First-principles data

PET-OMAD-S (machine-learned potential) gives Ta4VC5 (I4/mmm) (remark: without LO-TO splitting) a highest zone-center phonon of 793 cm-1. PET-MAD-S 1.6 (machine-learned potential) predicts that BeSnAs2 (R3m) has a volume of 22.5 Å³/atom. GGA-PBEsol predicts that LiSc (P4/nmm) (P4/nmm order with 17% unlike pairs) has a formation energy of 0.07 eV/atom. GGA-PBEsol gives rock-salt yttrium antimonide (Fm-3m) a density of states within about 0.2 eV of the Fermi level of 0.149 states/eV per atom, a shear modulus (Hill average) of 36.67 GPa, a Young's modulus (Hill average) of 92.69 GPa, an elastic constant C11 of 162.2 GPa, an elastic constant C12 of 17.01 GPa and an elastic constant C44 of 22.34 GPa. GGA-PBEsol gives Ge5S2Se3 (Immm) a volume of 20.4 Å³/atom. HSE03 predicts that Cs4MnNi3F12 (R-3m) has a theoretical band gap of 4.75 eV. rev-vdW-DF2 gives cupric chloride (Pnnm) (-1% biaxial strain in the (010) plane) a theoretical band gap of 0.00 eV. GGA-PBE predicts that rock-salt LaP (Fm-3m) (remark: without LO-TO splitting) has a highest zone-center phonon of 151 cm-1. PBEsol+D3(BJ) predicts that a freestanding sheet of diindium tritelluride (-2% biaxial strain in its plane) has a density of states within about 0.2 eV of the Fermi level of 0.388 states/eV per atom. GFN1-xTB (tight binding) gives germanium (Ia-3) (at 2.5 GPa) a volume of 21.8 Å³/atom. In the lab, Ge (Fd-3m) at ambient pressure shows a volume of 22.63 Å³/atom (298 K, diffraction). GFN1-xTB (tight binding) predicts that CuPt-ordered GaP0.5As0.5 (R3m) (+3% uniaxial strain along [0001], other dimensions held) has a lowest optical phonon at the zone centre (negative if imaginary) of 62.24 cm⁻¹. PET-OMat-S (machine-learned potential) gives Cr2NCl (P3m1) a bulk modulus of 62 GPa. GGA-PBEsol predicts that HfTaNbN3 (Imm2) has a longest distance from Hf to its first shell of neighbours of 2.199 Å. GLLB-SC gives ordered Mg0.5Zn0.5S0.5Se0.5 (P3m1) (+2.4% biaxial strain in the (0001) plane, other dimensions held) an electron effective mass of 0.18 m_e. LAK predicts that Ba2SrTi3O9 (Cmmm) has an electron effective mass of 0.67 m_e. PET-OMAD-S (machine-learned potential) predicts that HgSb3 (Pm-3m) has a volume of 25.6 Å³/atom. GGA-PBE gives BaCa2As2 (P-3m1) a formation energy of -1.20 eV/atom. GGA-PBE gives a freestanding sheet of ZrPtS4 (+1.6% uniaxial strain along a shortest lattice vector, other dimensions held) an electron affinity of 5.26 eV. GGA-PBE predicts that Ag7In3 (C2) has a volume of 19.4 Å³/atom. rigid-ion Morse (force field) predicts that tetragonal zirconium dioxide (remark: doubtful) has a bulk modulus of 303 GPa. As measured, ZrO2 (ZrO2 type, 7-coordinated, P21/c) has a bulk modulus of 210 GPa. vdW-DF-cx predicts that In3GaSe6 (R3) (remark: doubtful) has a density of states within about 0.2 eV of the Fermi level of 0.033 states/eV per atom. GGA-PBEsol gives MnZnSe2 (C2/m) (-1% biaxial strain in the (001) plane) a volume of 18.4 Å³/atom. GGA-PBE gives AuIn (Fm-3m) a bulk modulus of 61 GPa. HSE06@PBE predicts that ordered Ga0.5Al0.5N (Pmn21) (+1.2% uniaxial strain along [100]) has a theoretical band gap of 4.05 eV. LDA gives AuAl (R-3m) a density of states within about 0.2 eV of the Fermi level of 0.334 states/eV per atom, a mean Fermi velocity of 10.52 10⁵ m/s, a shear modulus (Hill average) of 28.00 GPa, a Young's modulus (Hill average) of 78.37 GPa, an elastic constant C11 of 130.3 GPa and an elastic constant C12 of 109.3 GPa. HSE06@PBE predicts that alpha-potassium hydrogen difluoride (I4/mcm) (-1.5% uniaxial strain along [100]) has a theoretical band gap of 9.12 eV. GGA-PBEsol predicts that ThCo3 (R-3m) (+0.5% biaxial strain in the (0001) plane) has a magnetic moment of 0.16 μB/atom. LDA predicts that Pb3SnO4 (Pm) (remark: doubtful: the k-points may have missed a band edge, or a crossing of bands) has an electron effective mass of 0.46 m_e. r²SCAN gives Mo2RuN3 (Cmc21) a density of states within about 0.4 eV of the Fermi level of 0.462 states/eV per atom. GGA-PBEsol predicts that 1T-rhodium ditelluride (P-3m1) (-2.4% biaxial strain in the (0001) plane) has a lowest optical phonon at the zone centre (negative if imaginary) of 123.5 cm⁻¹. WC gives HfNbC2 (R-3m) a theoretical band gap of 0.00 eV. r²SCAN predicts that antimony(V) oxide (P21/c) (+0.8% biaxial strain in the (100) plane) has an electron effective mass of 0.24 m_e.